HSEsol predicts that SrFe₂As₂ (I4/mmm, No. 139) has a cell length a of 3.948 Å and a lattice parameter c of 12.780 Å. Experiment gives SrFe2As2 (I4/mmm) a = 3.924, c = 12.364 Å (diffraction).
r2SCAN meta-GGA gives cubic ZrW₂O₈ (P2₁3, No. 198) a cell length a of 9.210 Å. Experimentally, it has a = 9.158 Å (cubic).